Computed values

1. PbPdF6 in R-3: GGA-PBE net spin moment 0.00 Bohr magnetons per atom
2. Tl$_2$SnTe$_5$ in #140: HSE calculated minimum direct band gap 0.44 eV
3. cubic Na$_3$SbSe$_4$: HSEsol E$_{form}$ -0.83 eV per atom
4. K$_2$CuAuBr$_6$ in #4: r2SCAN+rVV10 mean atomic volume 28.7 Å3/atom
5. K$_2$Lu$_2$GeSe$_5$ in #160: r2SCAN+rVV10 calculated E$_{gap}$ 1.88 eV
6. Y$_2$Pt$_3$Si in #59: r²SCAN mean atomic volume 19.8 Å3/atom
7. Ca$_3$PdBr$_4$ in #164: optB86b-vdW (remark: the crystal is unstable) energy of decomposition with release of solid Br 2.21 eV per Br atom
8. K3VO4 in I-42m: r²SCAN mean atomic volume 20.1 Å3/atom [experimental value: volume 17.82 Å³/atom (diffraction)]